With PW91, we obtain for Sn3PtS7Se (space group No. 160) ([0001] axis strained uniaxially by +1%) a theoretical E_gap of 0.83 eV. Calculations on GaAlS3 (space group No. 9) (under biaxial strain of +0.75% in the (001) plane) with PBE yield a me* of 0.40 mₑ. Calculations on zinc-blende GaP (space group F-43m) (on the lattice of AlP) with HSE06@PBE yield a theoretical minimum direct band gap of 2.603 eV. In the lab, unstrained GaP (F-43m) shows a smallest direct gap of 2.74 eV (approximate). With SevenNet-l3i5 (machine-learned potential), we obtain for simple cubic bismuth (optimized from Pm-3m input geometry) an atomic volume of 35.2 Å3/atom. Measurements on Bi (R-3m) find a volume of 35.38 Å³/atom (diffraction). With PBEsol, we obtain for Y6AlGaC2 (space group Fm-3m) an atomic volume of 22.4 Å3/atom. Calculations on cotunnite HfO2 (space group Pnma) (at 4.5 GPa) with PBEsol yield a hole effective mass (harmonic mean over directions) of 0.996 mₑ. With PBEsol, we obtain for Pd3Zn3SnGe (space group Pm) an atomic volume of 15.2 Å3/atom. With LDA, we obtain for Zr3HfO8 (space group No. 123) (at 1.5 GPa) (remark: doubtful) a hole effective mass (harmonic mean over directions) of 0.713 mₑ. Calculations on PbZrS3 (space group No. 99) with PBE yield a formation energy per atom of -1.02 eV per atom. Calculations on V4WCN4 (space group No. 156) with LDA yield a density of states within about 0.2 eV of the Fermi energy of 0.300 states/eV per atom. With LAK, we obtain for Sn3SiO8 (space group P2/m) (remark: doubtful: it includes the strain energy of another functional's geometry) a formation energy per atom of -2.10 eV per atom. With PBEsol+D3, we obtain for SnSi4C5 (space group I-4m2) an atomic volume of 11.4 Å3/atom. With r²SCAN, we obtain for tungsten(VI) oxide (space group No. 221) a VRH shear modulus G of 136.4 GPa, a Hill-averaged Young's modulus of 347.8 GPa, a total-energy difference E − E_P6/mmm of -0.84 meV per atom, a Hill-averaged Poisson ratio of 0.275, a longitudinal wave speed cL in a polycrystal of 7.914 km/s and a transverse elastic wave velocity in the polycrystal of 4.407 km/s. Calculations on Ga4AlAs4Sb (space group Imm2) (-2.4% uniaxial strain along [001]) with PET-MAD-S 1.6 (machine-learned potential) yield an elastic strain energy of 3.017 meV per atom and a tension-positive uniaxial stress of -1.635 GPa. Calculations on HfTi4Se10 (space group No. 164) (+1.5% uniaxial deformation along [1-100], cell otherwise fixed) with optB88-vdW yield a density of states within about 0.4 eV of the Fermi energy of 0.283 states/eV per atom. With PBE+D3, we obtain for NaLaAsI (space group No. 123) a formation energy per atom of -1.41 eV per atom.